Calculated properties

[PBE+D3(BJ)] ordered SnS1.5Se0.5 (P3m1, No. 156), neutral S monovacancy (VS) (site 1 of 3), 24-atom cell, from the pure elements: defect formation energy = 1.8 eV
[HSE06] ordered Hf0.5Ti0.5O2 (Pc, No. 7), neutral O monovacancy (VO) (site 1 of 4), 24-atom cell: theoretical widest gap near the Fermi level = 2.890 eV, theoretical gap between filled and empty levels = 1.601 eV; vs expt.: Hf0.5Ti0.5O2 (orthorhombic, Pbcn): optical gap 3.42 eV (nanostructure, nanocrystalline sputtered film, allowed indirect transition, optical transmission)
[PBEsol] AuCoMg4Li2(11-20) slab (R-3m, No. 166), 11.3 Å film: surface energy = 1.0 J/m2
[r²SCAN] Sc2Y2Si3(11-20) slab (P-6m2, No. 187), 7.1 Å film: work function = 3.8 eV
[PBE] ordered SnSe1.25S0.75 (Cm, No. 8), 2D sheet, 2 layers: theoretical band gap = 0.8 eV
[HSE03] TiHf2S6 (C2/m, No. 12), 2D sheet, 2 layers: ionization energy = 6.5 eV
[r²SCAN] ordered Mg0.5Zn0.5O(010) slab (Cm, No. 8), 8.2 Å film: mean distance to the nearest neighbour = 1.920 Å, distance between the film's outermost nuclei = 6.528 Å, shortest distance between two atoms = 1.860 Å
[PBEsol] NbCo2Al (P4/mmm): energy of formation = -0.4 eV/atom
[PBE] SnCdSb2, slab model of the (11-20) surface, about 7 Å thick (on the ordered crystal's own axes): theoretical band gap = 0.0 eV
[PBE] Mo6C5 (C2/m), (110) surface, 8.9 Å film: density of states within about 0.2 eV of the Fermi level = 0.479 states/eV per atom
[PBEsol] ordered Hf0.5Ti0.5Ge(010) slab (Amm2, No. 38), 3.8 Å film: mean distance to the nearest neighbour = 2.665 Å, distance between the film's outermost nuclei = 2.249 Å, shortest distance between two atoms = 2.624 Å
[HSE03] tetragonal scheelite VBiO4(001) slab, 11.6 Å film: theoretical smallest direct gap = 3.115 eV
[PBE] Mg2SnSiN4 (I-4), neutral Sn-on-Si antisite, 40-atom cell: mean outward shift of the defect site's first shell of neighbours = 0.275 Å, largest shift of a host atom = 0.278 Å
[HSE06@PBE] SnO2 (P3221), (0001) surface, 10.6 Å film: theoretical band gap = 3.3 eV; vs expt.: bulk SnO2 (phase not stated): band gap 3.6 eV (macroscopic bulk)
[PBE] Ti2CN (Imm2), O substituting for N, 12.5% O (remark: doubtful): density of states within about 0.4 eV of the Fermi level = 0.623 states/eV per atom
[LDA] Hf3S5Te (R3, No. 146): hole mass (harmonic mean over directions) = 0.371 m_e
[SevenNet-0 (machine-learned potential)] Al2CS (R3m, No. 160): volume = 16 Å³/atom
[r²SCAN] Mo2PbCaO8 (I-4, No. 82), Cl atom occupying an O lattice site (ClO) (site 1 of 2), 12.5% Cl: lattice constant a = 5.498 Å, lattice constant c = 12.46 Å, mean distance from the doped site to its nearest neighbour = 2.438 Å, change in volume per atom = 11.92 %
[PBE] CoCuYP2(100) slab (I-4m2, No. 119), 7.7 Å film: work function = 3.8 eV
[r²SCAN] NiPtGe2 (P21/m, No. 11): density of states within about 0.2 eV of the Fermi level = 0.346 states/eV per atom
[r²SCAN] ordered Zr0.5Ti0.5O2(100) slab (Pmma, No. 51), 3.9 Å film: theoretical smallest direct gap = 3.578 eV; vs expt.: bulk Zr0.5Ti0.5O2 (alloy, Pbcn): band gap 3.65 eV (diffuse reflectance at room temperature)
[PBE+D3(BJ)] BiLiI4(110) slab (Imma, No. 74), 12.5 Å film: ionization energy = 6.2 eV
[PET-MAD-S 1.6 (machine-learned potential)] hcp Tl(11-20) slab, 5.2 Å film: surface energy = 0.4 J/m2; vs expt.: Tl (phase not stated): mean surface energy 0.562 J/m² (545 K, in vacuum or argon)
[rSCAN] NiSO (R3m), sheet, 1 layer: theoretical smallest direct gap = 1.141 eV
[PBEsol] Heusler Co2MnGa (Fm-3m), neutral Co-on-Ga antisite, 32-atom cell: mean outward shift of the defect site's first shell of neighbours = -0.057 Å, largest shift of a host atom = 0.057 Å
[PBE+D3(BJ)] WNbS2Se2 (Pm, No. 6), 2D sheet, 1 layer: density of states within about 0.2 eV of the Fermi level = 0.433 states/eV per atom
[LDA] PbBiBa2O6 (C2/m, No. 12): volume = 16 Å³/atom
[SevenNet-l3i5 (machine-learned potential)] AlGa2As3(010) slab (Imm2, No. 44), 6.0 Å film: surface energy = 0.6 J/m2
[PBE0@PBE] ordered Hg0.4Zn0.6S, slab model of the (11-20) surface, about 8 Å thick (on the ordered crystal's own axes): electron affinity = 3.8 eV
[PBEsol] zinc-blende SiGe (F-43m) (remark: doubtful): energy of mixing from Ge and Si in the Fd-3m structure = 25.40 meV/atom
[PBEsol] Sn2GeSeTe2 (P3m1, No. 156), In atom occupying a Sn lattice site (InSn) (next to 6 Te), 25% In: lattice constant a = 4.230 Å, lattice constant c = 10.60 Å, mean distance from the doped site to its 6 nearest neighbours = 3.102 Å, change in volume per atom = -1.832 %
[r²SCAN] TiTaSi4 (C2/m): energy of formation = -0.4 eV/atom